First-principles data

Within DFT (PBEsol), CaMn2P2 (space group I4/mmm) (spins alternating (001) planes) is found to have a density of states within about 0.4 eV of the Fermi energy of 0.816 states/eV per atom, a maximum atom-resolved spin moment of 0.991 μ_B and a total energy relative to the ferromagnetically initialized calculation of 9.99 meV per Mn atom. When CaMn2P2 (P-3m1) is measured, the ordered moment is 4.2 μB (single crystal, for Mn, 6 K, single-crystal neutron diffraction).

BaCuTeO₆ (space group P312, no. 149) was studied in DFT (PBEsol), where its density of states within about 0.4 eV of the Fermi energy equals 0.478 states/eV per atom.